Computed values

Within r2SCAN+U, Cu32 Hg15 O64 Pb1 (I-4, No. 82) (remark: the magnetic order is undecided) is found to have a magnetic moment of 0.0 μB/atom.

Sn on Sb's site in BiSbSe3 (Pnma) was studied in the study of a defect in HSE06 (with r2SCAN+rVV10's lattice and size correction), where its E<sub>C</sub> − E<sub>D</sub> (HSE06) equals 0.83 eV, its acceptor transition level of the defect above the valence band maximum (HSE06) equals 0.60 eV and its HSE06 depth of the defect's deepest level from the nearer band edge equals 0.60 eV.

Within r2SCANh, O16 Th1 Ti7 (P1, No. 1) is found to have an enthalpy of formation of -3.4 eV per atom.

Within RPA, on RPBE's structures, anti-CdI2-type Ti<sub>2</sub>O(01-11) is found to have an OH adsorption energy (RPA) of -2.27 eV.

Cd1 Mg1 S1 Se1 (Pmn2<sub>1</sub>, No. 31) was studied in HSE06, where its magnetic moment equals 0.0 μB/atom.

The (111) surface of LuCu6O8 (Fm-3m) was studied in r2SCAN+U+rVV10, where its surface energy per unit area equals 1.7 J/m2.

Within r²SCAN, K1 P2 Rh2 (I4/mmm, No. 139) is found to have a V/N of 20 Å^3/atom. Measurements on it find a volume of 19.59 Å³/atom (diffraction).

Within r²SCAN, Dy3CrO6 (R-3) is found to have a lowest zone-center optical phonon frequency of 93 cm-1.

Within r2SCAN+U, Co1 Mg2 O8 Ta2(110) (C2/c, No. 15) (on: anion) is found to have a H adsorption energy at an anion site of -0.09 eV.

In2 Ta1 Ti3 (P4/mmm, No. 123) was studied in r²SCAN, where its enthalpy of formation equals -0.2 eV per atom.

Within r2SCAN+rVV10, Ag1 F6 Li1 Si1(11-24) (P-31c, No. 163) is found to have a surface energy per unit area of 0.5 J/m2.

ZnBeGe2N4 (Pc) was studied in HSE06, where its theoretical electronic band gap equals 4.0 eV.

Within r²SCAN, okayamalite (Ca<sub>2</sub>SiB<sub>2</sub>O<sub>7</sub>) is found to have an E<sub>f</sub>(V_O) at the surface of 5.51 eV.

Within r²SCAN, C25 Hf5 O1 Zr20 (I4, No. 79) (no spin) is found to have a ρ<sub>calc</sub> of 7.65 g cm⁻³, a cohesive energy of 7.66 eV per atom and a density of states at the Fermi level of 0.158 per eV per atom.

Within r2SCAN+rVV10, Pb1 Se8 Zr4 (R-3m, No. 166) is found to have a theoretical electronic band gap of 0.0 eV.

Be2 Mg1 Te3 (Cc, No. 9) was studied in r2SCAN+rVV10, with faces that a learned potential relaxed and DFT didn't, where its E<sub>f</sub> (5 nm NP, from slabs relaxed by MLIP, not DFT) equals -0.496 eV per atom.

CaMgF4 (C2/c) was studied in DD-r2SCANH, where its theoretical electronic band gap equals 13.0 eV.

Within r²SCAN, hexagonal diamond Si is found to have an acceptor ionisation energy in the hydrogen-like model of 38.8 meV, an a<sub>B</sub>* of a hydrogen-like acceptor of 15.8 Å, a hydrogenic donor binding energy of 42.0 meV, an effective Bohr radius of a hydrogenic donor of 13.7 Å and a static permittivity ε<sub>s</sub> in the screened Coulomb potential of a point charge of 11.7.

Zr3Mn2Ga6 (Pmmn) was studied in r²SCAN, where its equilibrium crystal shape (ECS) elongation equals 1.03, its ECS flatness equals 1.057, its surface area fraction of the dominant form on the equilibrium crystal shape equals 22 %, its ⟨γ⟩_Wulff equals 1.59 J/m2, its formation energy of a 5 nm nanoparticle equals -0.333 eV per atom and its sphericity Ψ of the equilibrium particle shape equals 0.96.

Tm1 Zr5(10-10) (P-62m, No. 189) was studied in r²SCAN, where its surface energy per unit area equals 1.6 J/m2.

Within DD-r2SCANH with spin-orbit coupling, Ru1 Se1 Te1 (P2<sub>1</sub>3, No. 198) is found to have a bandgap difference (lowest direct − fundamental, DD-r2SCANH) of 0.20 eV.

In12RhV3O28 (P1) was studied in r²SCAN, where its largest atom-resolved magnetic moment equals 0.79 μB, its magnetization equals 0.00 T and its E(lowest non-FM order) − E(FM) equals -4 meV per magnetic atom.

Bi2 Mg1 Sn1(211) (I-42d, No. 122) was studied in r2SCAN+rVV10, where its surface energy per unit area equals 0.5 J/m2.

Within r²SCAN, CaCu9Si2 (I41/amd) is found to have a V/N of 13 Å^3/atom.

Ba2O (R-3m) was studied in r2SCAN+rVV10, where its modulus of rigidity equals 8 GPa and its Young's modulus equals 22 GPa.

Within r²SCAN, Al1 Rh2 Sc6 (Immm, No. 71) is found to have a bulk modulus of 83 GPa.

Within r2SCAN+rVV10, a neutral Se vacancy in PbTeSe3 (P21/c) is found to have a change in net magnetic moment per vacancy of 0.00 μB.

Within HSE06, Ba1 O72 Sr11 V24 (Pm, No. 6) is found to have a theoretical band-gap energy (incl. SOC) of 4.32 eV.

Within r2SCAN+rVV10, As2 O1 Sc4(100) (I4/mmm, No. 139) is found to have a vacuum work function of 3.3 eV.

Within r²SCAN, Co2 Ir1 (P-3m1, No. 164) is found to have a modulus of rigidity of 91 GPa and a Young's modulus of 245 GPa.

Within r2SCANh, Ti15TaS32 (R-3m) is found to have a theoretical electronic band gap of 0.0 eV.

paratellurite (TeO<sub>2</sub>) was studied in HSE06, where its theoretical E<sub>g</sub> (direct) equals 4.22 eV. In experiments on it, the smallest direct gap is 3.79 eV (alpha-TeO2 (paratellurite), powder, diffuse reflectance spectroscopy).